DFT results

1. bixbyite In2O3 in Ia-3, +2.4% biaxial strain in the (001) plane, other dimensions held: r²SCAN (remark: without LO-TO splitting) top zone-centre optical mode 578 cm^-1; vs experiment: In2O3 (Ia-3): highest zone-centre phonon = 636 cm⁻¹ (at 10 K, by Raman spectroscopy, on a single crystal)
2. Sc2RuIr in P4/mmm, no. 123: PBEsol volume per atom 16.0 Å3/atom
3. In3Al4As7 in R3m, no. 160: PET-OMAD-S (machine-learned potential) enthalpy of formation -0.31 eV per atom
4. B2 FeSi, pressurized to 12 GPa: r²SCAN volume per atom 9.8 Å3/atom
5. In3BN4 in P-43m: SevenNet-0 (machine-learned potential) (remark: without LO-TO splitting) top zone-centre optical mode 599 cm^-1
6. CaYZn4 in Immm, no. 71: HSE06 electronic DOS in a window of about ±0.2 eV centered on the Fermi energy 0.433 states/eV per atom
7. BiIn2SbTe6 in Cm, +6.75% shear strain between [100] and [010]: rVV10 lowest optical phonon frequency at Γ (imaginary shown as negative) 25.83 cm^-1
8. Na2AgAuTe2 in P-6m2, no. 187: r²SCAN+SOC enthalpy of formation -0.60 eV per atom
9. cristobalite-type AlPO4 in I-4, no. 82: HSE06 a 5.088 Å, unit-cell parameter c 7.406 Å, density ρ 2.112 g/cm3, d_min(P–first shell) 1.519 Å, distance from P to its farthest first-shell neighbor 1.519 Å; vs experiment: AlPO4 (phase not stated): density = 2.56 g/cm³ (specific gravity)
10. Ta2NbPt3Al6 in Cmmm, no. 65: MS2 (remark: doubtful: it includes the strain energy of another functional's geometry) enthalpy of mixing ΔH_mix from the P4/mmm end members NbPtAl2 and TaPtAl2 1.091 meV/atom
11. PbHg2MgTe2S2 in C2: MVS harmonic mean of the directional hole effective masses 1.123 mₑ
12. In3GaGe4O14 in R-3m, no. 166: PBEsol enthalpy of formation -1.69 eV per atom
13. V5Mo in P-3m1, no. 164: LDA electronic DOS in a window of about ±0.2 eV centered on the Fermi energy 1.460 states/eV per atom
14. Pd3Sn2S2 in R-3m, no. 166: PET-OMat-S (machine-learned potential) bulk modulus K 67 GPa
15. Ag2HgPbS2Te2 in Fmm2, no. 42: r²SCAN electronic DOS in a window of about ±0.2 eV centered on the Fermi energy 0.312 states/eV per atom
16. SrMg2PAs in I4mm: PBEsol calculated VBM–CBM gap 0.36 eV